Calculated properties

compound	space group	theory	result	measured
intermetallic HfTa2Ru3	Cmmm, orthorhombic	DFT-r2SCAN	states at the Fermi level 0.80 per eV per atom	-
zinc molybdenum oxide ZnMoO4	C2/c, monoclinic	r2SCAN+rVV10	calculated band gap 2.96 eV	ZnMoO4 (P2/c): optical gap = 3.17 eV (at an unstated temperature, by optical absorption, on a powder of microcrystals)
intermetallic Cr5Al	Cmmm, orthorhombic	DFT-r2SCAN	mean Bader basin volume (Cr) 13.6 Å³; mean Bader basin volume (Al) 11.6 Å³	-
intermetallic MgPdPtIn	F-43m, cubic	DFT-r2SCAN	permittivity at 633 nm (ε1) -8.4; permittivity at 633 nm (ε2) 5.5	-
intermetallic Pd8In2Al	Immm, orthorhombic	DFT-r2SCAN	interband ε2 (3 eV) 9.1; interband ε2 (5 eV) 4.8	-
intermetallic Ti4Rh5Al	P4/mmm, tetragonal	DFT-r2SCAN	wavelength (dip in reflectance) 510 nm; reflectance (dip in reflectance) 46 %	-
Sr3ScCrO6	R-3c	r2SCAN+U shifted to the HSE06 gap	refractive index at long wavelengths 1.95; electronic permittivity 3.80; refractive index at 589 nm 1.99; birefringence at long wavelengths 0.108; birefringence at 589 nm 0.123; Abbe number 37	-
full-Heusler Co2FeSn	-	DFT-r2SCAN	mean Bader basin volume (Co) 12.6 Å³; mean Bader basin volume (Fe) 11.5 Å³; mean Bader basin volume (Sn) 16.2 Å³	-